ordered BeS0.5Se0.5 [#122], biaxial ε∥ = -1%, (100) plane; PBEsol (remark: doubtful); mean electron mass 0.35 m_e
LaFeC2 [#9], in the unit cell of CeFeC2; PBEsol; density of states within about 0.2 eV of the Fermi level 0.656 states/eV per atom; spin polarisation near the Fermi level -45.19 %; largest spin moment on one atom 0.741 μB
In5GaP3Sb3 [#25]; WC; volume 29 Å³/atom
TiAu2 [#139], biaxial ε∥ = -0.75%, (110) plane; PBEsol; volume 16 Å³/atom; vs observed: unstrained TiAu2 (I4/mmm): volume = 16.74 Å³/atom (diffraction)
MgIn2SnN4 [Pmm2]; TM; computed band gap 0.0 eV
TaW5Ti [#42]; HSE06; computed band gap 0.0 eV
Ga2STe2 [#44], biaxial ε∥ = -1.5%, (100) plane; optB88-vdW; mean electron mass 0.15 m_e
TaRh [Pmma]; r²SCAN; density 15.08 g/cm³; mean distance to the nearest neighbour 2.746 Å; lattice constant a 13.70 Å; lattice constant b 2.848 Å; lattice constant c 4.806 Å; mean distance from the Ta site to its 12 nearest neighbours 2.812 Å
Ni6CuAgAl4 [#139]; AM05; computed band gap 0.0 eV
tin selenide (SnSe) [#11], under uniaxial strain of -3% in the [100] direction, other dimensions fixed; HISS+SOC; mean electron mass 0.21 m_e
InAl3P2SbAs [Cm]; PBEsol; hole mass (harmonic mean over directions) 0.225 m_e
C10H6B2F4N4 [C2/m], at 4 GPa; GW (G0W0@r2SCAN); computed smallest direct gap 6.340 eV
TaNb2Co8Al [#160], uniaxial [0001] strain of +0.5%; PBEsol (remark: doubtful); net moment 0.0 μB/atom
VZnGa [P63/mmc], at 3 GPa; HSE06; density of states within about 0.2 eV of the Fermi level 0.414 states/eV per atom; spin polarisation near the Fermi level -33.06 %; largest spin moment on one atom 2.258 μB
CsTmS2 [#194]; r²SCAN; net moment 0.5 μB/atom
PbS2O8 [#12]; LDA (remark: doubtful: it relaxed to a cell whose proportions differ from the given one's by over 8%); mean electron mass 1.27 m_e
ilmenite-type zinc metastannate [#148], +0.75% [11-20]/[0001] shear strain; r²SCAN; mean distance to the nearest neighbour 2.034 Å; shortest distance from O to its first shell of neighbours 2.029 Å; longest distance from O to its first shell of neighbours 2.307 Å
CaZn2Ga [#166]; optB86b-vdW; computed band gap 0.0 eV
L12 TiPd3 [Pm-3m]; GW (G0W0@PBE); computed band gap 0.0 eV
In13C2 [R-3m]; PBEsol; bulk modulus 46 GPa
ScHfCu4Ga2 [#123]; MACE-MPA-0 (machine-learned potential); lowest optical phonon at the zone centre (negative if imaginary) -38.42 cm⁻¹
Sb4S3Se2Te [P3m1], +1.5% uniaxial strain along [1-100], other dimensions held; LDA; computed band gap 0.2 eV
ordered SrAuAs0.5Sb0.5 [#187]; PBEsol; density 8.248 g/cm³; mean distance to the nearest neighbour 2.875 Å; lattice constant a 4.577 Å; lattice constant c 8.499 Å; mean distance from the Sr site to its 14 nearest neighbours 3.514 Å
PuIr3B2 [#191], +2.4% biaxial strain in (0001), no Poisson relaxation; LDA; computed band gap 0.0 eV
AgIn3As2Te2 [#115]; PET-MAD-S 1.6 (machine-learned potential); energy of formation -0.4 eV/atom
Mg3Be2Se2Te3 [#44]; r²SCAN (remark: without LO-TO splitting); top optical phonon 479 cm-1
Ta3Cu5 [#123], biaxial ε∥ = +0.8%, (001) plane; r²SCAN; lattice constant a 2.789 Å; lattice constant c 14.46 Å; density 12.70 g/cm³; mean distance to the nearest neighbour 2.615 Å; shortest distance from Ta to its first shell of neighbours 2.739 Å; longest distance from Ta to its first shell of neighbours 2.789 Å
BeCu3O4 [P-43m]; r²SCAN (remark: doubtful: the cell is unstable against strain in DFT); longitudinal speed of sound in a polycrystal 6.334 km/s; transverse speed of sound in a polycrystal 2.605 km/s; elastic Debye temperature 409.6 K
LiNbCoAl [F-43m]; PBEsol; elastic constant C44 115.3 GPa; median energy of the optical transitions 2.146 eV; Poisson's ratio (Hill average) 0.235; longitudinal speed of sound in a polycrystal 6.934 km/s; transverse speed of sound in a polycrystal 4.080 km/s; elastic Debye temperature 574.4 K
CeYAg4In2 [#123]; MACE-MPA-0 (machine-learned potential); bulk modulus 67 GPa
Pd4GeSi [P4/mmm]; SCAN; energy of formation -0.6 eV/atom
W3CrO12 [#8], external pressure of 15 GPa; HSE06; computed smallest direct gap 2.197 eV